Mg₂Cd₃SeSTe₃ (C222₁, no. 20) was studied in HSE06, where its computed E_g^dir equals 2.032 eV.

Within LDA, Co2Ni2GeSi (P4mm) is found to have a magnetic moment per atom of 0.00 μB per atom.

Within PBEsol, CaSbO₃ (R3̄, no. 148) is found to have a B_0 of 129 GPa.

Within PBEsol, Fe2Mn3Pt2Ni (Pmm2) (-1.5% biaxial strain in the (001) plane) is found to have a density of states within about 0.2 eV of the Fermi energy of 1.095 states/eV per atom, a spin polarization ratio near the Fermi energy of 21.14 %, a maximum atom-resolved spin moment of 2.826 Bohr magnetons, a strain energy per atom of 2.774 meV/atom and a mean in-plane stress σ_∥ (positive = tensile) of -2.021 GPa.

In₃AlP₂Sb₂ (Pm, no. 6) was studied in SevenNet-l3i5 (machine-learned potential), where its lowest optical phonon frequency at Γ (imaginary shown as negative) equals 24.83 cm^-1.

face-centered cubic argon was studied in LDA, where its B_0 equals 7 GPa. In experiments on it, the bulk modulus is 2.7 GPa (fcc).

Within PBEsol, alpha-lithium nitride ((0001)-plane biaxial strain: +1%) is found to have a strain energy per atom of 1.035 meV/atom and a mean in-plane stress σ_∥ (positive = tensile) of 1.492 GPa.

Within r²SCAN, HfAlIr₂ (Fm3̄m, no. 225) is found to have a density of states within about 0.2 eV of the Fermi energy of 0.868 states/eV per atom and an average Fermi velocity of 3.374 10⁵ m/s.

PbP (R3̄m, no. 166) was studied in r2SCAN+rVV10, where its density of states within about 0.2 eV of the Fermi energy equals 0.240 states/eV per atom and its average Fermi velocity equals 7.201 10⁵ m/s.

LaW₂Si₂C (P4/mmm, no. 123) was studied in MACE-MPA-0 (machine-learned potential), where its G_Hill equals 88.68 GPa, its Young's modulus (Voigt–Reuss–Hill average) equals 229.6 GPa, its elastic stiffness constant C11 equals 361.2 GPa, its elastic stiffness constant C12 equals 149.5 GPa, its elastic stiffness constant C13 equals 103.2 GPa and its elastic stiffness constant C33 equals 271.9 GPa.

C4H10F4GeS2 (P21/c) (at 1.5 GPa) was studied in SevenNet-0+D3(BJ) (machine-learned potential), where its average volume per atom equals 9.2 Å^3/atom. When C4H10F4GeS2 (P21/c) at ambient pressure is measured, the volume is 10.28 Å³/atom (120 K, diffraction).

Within r2SCAN+D3(BJ), C23H12F3NO6Se4 (P-1) is found to have a hole effective mass (harmonic mean over directions) of 3.131 m₀.

Within PBEsol, CuBiS₂ (R3̄m, no. 166) is found to have a formation energy per atom of -0.22 eV/atom. In experiments on CuBiS2 (Pnma), the formation enthalpy is -138.2 kJ/mol, or -0.3581 eV/atom (298 K, EMF).

Cr6C5 (C2/m) was studied in SevenNet-l3i5 (machine-learned potential), where its B_0 equals 271 GPa.

Ca₂Sc₂O₅ (C2/m, no. 12) was studied in LDA (remark: doubtful: it includes the strain energy of another functional's geometry), where its formation energy per atom equals -3.82 eV/atom.

Within HSE06, CaSnO3 (R-3) (+2.25% shear strain between [1-100] and [11-20]) is found to have a computed E_g^dir of 4.991 eV and a median energy of optical transitions of 10.74 eV.

Within r²SCAN, Ti₂Ru₅ (R3̄m, no. 166) is found to have a density of states within about 0.2 eV of the Fermi energy of 1.023 states/eV per atom.

Within N12, Ba6SnO8 (Fm-3m) is found to have a Poisson's ratio (Hill) of 0.292, a speed of sound (longitudinal, polycrystalline) of 4.687 km s⁻¹, a polycrystalline shear wave velocity of 2.540 km s⁻¹ and an elastic-constant Debye temperature T_D of 308.7 K.

Within r²SCAN, KAuCdS₂ (P2/c, no. 13) (+0.5% uniaxial strain parallel to [100]) is found to have a hole effective mass (harmonic mean over directions) of 0.955 m₀, a strain energy per atom of 0.027 meV/atom and a uniaxial stress (tension positive) of 0.112 GPa.

Within HSE06, Rb₂TeO₂F₄ (I4/m, no. 87) is found to have an optical reflectance for 589 nm light of 3.501 %, a n(589 nm) of 1.460, a k at 589 nm of 0.000 and a n(193 nm) of 1.647.

Within PBEsol, Pd₃CuO (Pm3̄m, no. 221) is found to have an average volume per atom of 13.5 Å^3/atom.

Within PBEsol, CdAlPS (R3m) is found to have a hole effective mass (harmonic mean over directions) of 0.334 m₀, a G_Hill of 30.63 GPa, a Young's modulus (Voigt–Reuss–Hill average) of 80.76 GPa, an elastic stiffness constant C11 of 118.2 GPa and an elastic stiffness constant C12 of 50.39 GPa.

Pb₇STe₆ (C2/m, no. 12) ((001)-plane biaxial strain: +1%) was studied in PBEsol, where its computed energy band gap equals 0.50 eV.

Within r2SCAN+rVV10, ZrTiTe₄ (P2/m, no. 10) (remark: doubtful: the average over energy may be far from the value at the Fermi level itself, and can even change the other way) is found to have a density of states within about 0.2 eV of the Fermi energy of 0.306 states/eV per atom.

GaHfZr2N4 (P2/m) (on the lattice of ScHfZr2N4) was studied in PBEsol, where its density of states within about 0.2 eV of the Fermi energy equals 0.335 states/eV per atom, its G_Hill equals 109.8 GPa, its Young's modulus (Voigt–Reuss–Hill average) equals 282.2 GPa, its Poisson's ratio (Hill) equals 0.284, its speed of sound (longitudinal, polycrystalline) equals 6.447 km s⁻¹ and its polycrystalline shear wave velocity equals 3.538 km s⁻¹.

Within PBEsol+DMFT, Pb2FeTaO6 (Pmm2) (-1% uniaxial strain along [001]) (remark: not the ground state) is found to have a largest lasting magnetic moment of any d shell in the paramagnetic regime of 4.671 Bohr magnetons and a maximum equal-time d-shell moment of 4.701 Bohr magnetons.

Within r²SCAN, Ga₃Al₂N₃P₂ (Cm, no. 8) is found to have a hole effective mass (harmonic mean over directions) of 0.414 m₀.

W2ReS4Te2 (P3m1) was studied in r2SCAN+D3(BJ) (remark: doubtful: it includes the strain energy of another functional's geometry), where its formation energy per atom equals -0.55 eV/atom.

Hf₂TaS₅Te (P3m1, no. 156) was studied in HSE06+D3(BJ), where its computed energy band gap equals 0.00 eV.

Zn₂V₂Se₃S₃ (Pm, no. 6) was studied in LAK, where its magnetic moment per atom equals 0.21 μB per atom.

AuAgSn4 (P4/mmm) was studied in r2SCAN-L, where its density of states within about 0.4 eV of the Fermi energy equals 0.506 states/eV per atom.

Within OFR2, BaSn₂ (P6/mmm, no. 191) is found to have an average volume per atom of 34.4 Å^3/atom. Experiment gives BaSn2 (P-3m1) a volume of 34.65 Å³/atom (293 K, diffraction).